Simulation summary

Compound & Space group & System & Functional & Remark & Result & lab value \\
\hline
Nb$_6$SrTlKCl$_{18}$ & #146 & - & HSE & - & calculated least direct gap 1.66 eV; calculated band gap with spin-orbit coupling 1.56 eV; density 3.72 g/cm³; energy above competing phases 0 meV/atom & - \\
(01$\bar{1}$5) ZnHgS$_2$ surface & #160 & - & r2SCAN+rVV10 & may be polar & surface energy 0.57 J/m² & - \\
TcCu$_8$Ag$_{16}$P$_7$Se$_{32}$ & #1 & - & r²SCAN & the magnetic order is undecided & net magnetic moment 0.03 μB per atom & - \\
Zn$_5$Y & #191 & - & RPBE & −0.62 eV and −0.37 eV on other faces & adsorption energy of Cl less that of OH by RPBE -0.589 eV & - \\
Y$_3$HfP$_4$O$_{16}$ & #1 & - & r²SCAN & - & density 5.13 g/cm³; energy above competing phases 142 meV/atom; cohesive energy 6.33 eV/atom & - \\
B1 LaP & - & - & r²SCAN & - & density 5.04 g/cm³; energy above competing phases -235 meV/atom; cohesive energy 5.48 eV/atom & density = 5.18 g/cm³ (cubic, theoretical density), cohesive energy = 1050 kJ/mol, or 5.441 eV per atom (heats of formation) \\
MoO3 & Ama2 & - & r2SCAN+U & - & formation energy -1.83 eV per atom & MoO3 (molybdite, Pnma): formation enthalpy = -745.2 kJ/mol (298 K) \\
Cd$_2$HgSe$_3$ & #9 & - & the study of doping limits (r2SCAN+rVV10, against HSE06's band edges) & - & n-type doping limit below the conduction-band bottom -0.62 eV; p-type doping limit above the valence-band top -0.06 eV; higher doping limit -0.06 eV & - \\
MnN$_2$O$_6$ & #205 & - & HSE & - & calculated least direct gap 4.32 eV & - \\
Sb$_8$Se$_9$S$_3$ & #2 & substitutional arsenic on the selenium site & r2SCAN+rVV10, against HSE06's band edges & - & defect's deepest level, from the nearer band edge 0.64 eV; defect's donor level, below the conduction-band bottom 0.85 eV; defect's acceptor level, above the valence-band top 0.64 eV; defect's classical barrier to capture 0.59 eV; peak energy of the acceptor's emission 0.86 eV & - \\
Ti$_4$BaO$_9$ & #59 & interstitial gallium atom & r2SCAN, against HSE06's band edges & - & defect's deepest level, from the nearer band edge 0.63 eV & - \\
(20$\bar{1}$) Mo$_2$As$_3$P surface & #8 & - & r²SCAN & - & adsorption energy of whole NH3 in r2SCAN -0.76 eV & - \\
Ba$_{16}$AsP$_7$O$_{24}$N$_8$ & #8 & - & r2SCANh & - & net magnetic moment 0.00 μB per atom & - \\
(331) GaCrCo$_2$ Heusler alloy surface & - & - & r²SCAN & - & work function 4.19 eV & - \\
(010) HgMg$_2$Se$_3$ surface & #36 & - & r2SCAN+rVV10 & - & surface energy 0.46 J/m² & - \\
Pd$_5$Ge$_2$ & #15 & interstitial sulfur atom & r²SCAN & - & binding energy of one added S atom -0.53 eV; volume that one added S atom takes up 19.9 Å³; change of the cell's net moment with one S atom added 0.00 μB & - \\
Al$_{11}$AuMg$_{17}$ & #8 & - & r²SCAN & - & shear modulus 27 GPa; Young's modulus 70 GPa & - \\
Ca3SnSe4 & Pmmm & (010) surface & r2SCAN+rVV10 & - & surface energy 0.51 J/m² & - \\
Ir$_3$Si$_2$ & #164 & - & r²SCAN & - & formation energy -0.68 eV per atom & - \\
(10$\bar{1}$0) GaZr$_4$C$_3$ surface & #194 & slab: large & r²SCAN & - & adsorption energy of O by r2SCAN -2.388 eV & - \\
(10$\bar{1}$0) Hf$_3$SiN$_2$ surface & #194 & - & RPBE & on (10−10), next to Hf, N and Si & barrier to splitting gaseous N2 in RPBE 1.17 eV & - \\
Ga$_3$Cu$_2$Tb & #191 & interstitial hydrogen atom & r²SCAN & 4f moments left out & binding energy of one added H atom -0.42 eV; volume that one added H atom takes up 3.7 Å³; change of the cell's net moment with one H atom added 0.00 μB & - \\
Co3H & P63/mmc & - & r²SCAN & - & volume 8.4 Å³ per atom & - \\
wadsleyite (Mg2SiO4) & Imma & - & r2SCAN+rVV10 & - & volume 9.5 Å³ per atom & volume = 9.61 Å³/atom (diffraction) \\